DFT results

Q: What does DFT (PBEsol) give for FeBiI (space group Pmn21, No. 31) (-0.75% [001] uniaxial strain)?
A: The cell volume per atom is 24 Å3/atom.

Measurements on Te (P3121) find a volume of 33.94 Å³/atom (diffraction).
Q: What does PBE+D3(BJ) give for trigonal Te (space group P3121)?
A: The cell volume per atom is 32 Å3/atom.

Task: estimate the DFT (PBEsol) result for CsKMnH6 (space group F-43m, No. 216).
Answer: net magnetic moment μ 0.3 μB/atom

Q: What does PBE+D3(BJ) give for SnPtS2Se2 (space group P2/m, No. 10)?
A: The lattice parameter along the a axis is 5.420 Å, the unit cell dimension b is 3.734 Å, the unit cell dimension c is 6.404 Å, the volumetric mass density is 6.866 g/cm³, the mean distance to the closest neighbouring atom is 2.478 Å and the conventional-cell β is 91.09 °.

Task: estimate the SevenNet-l3i5 (machine-learned potential) result for Ba3CdP2O (space group P4/mmm).
Answer: K_0 31 GPa

Q: What does RPBE give for YGa2Al3N6 (space group P3m1, No. 156)?
A: The calculated minimum direct band gap is 2.508 eV.

Experimentally, ZrOS (P213) has a volume of 15.40 Å³/atom (diffraction).
Task: estimate the PET-OMat-S (machine-learned potential) result for PbFCl-type ZrOS.
Answer: cell volume per atom 14 Å3/atom

Task: estimate the DFT-LDA result for Ti3Mn3InP (space group Amm2).
Answer: electronic DOS in a window of about ±0.2 eV centered on the Fermi energy 0.795 states/eV per atom, near-E_F spin polarization -7.54 % and highest spin moment of any atom 0.316 μ_B

Q: What does DFT (PBE) give for HfTiO4 (space group Pmn21) (at 10 GPa)?
A: The m_h* (harmonic average over directions) is 1.965 m_e.

Measurements on RuAs2 (Pnnm) find a band gap of 0.69 eV (powder, temperature-dependent resistivity).
Task: estimate the GW (G₀W₀@PBE) result for marcasite-type RuAs2 (space group Pnnm).
Answer: calculated E_g 0.8 eV

Task: estimate the r2SCAN+rVV10 result for V2WMo2C5 (space group R-3m, No. 166) (fixed V2WNb2C5 cell).
Answer: electronic DOS in a window of about ±0.2 eV centered on the Fermi energy 0.477 states/eV per atom

Task: estimate the HSE06@PBE result for AlB3N3P (space group Pmm2, No. 25).
Answer: calculated E_g 2.5 eV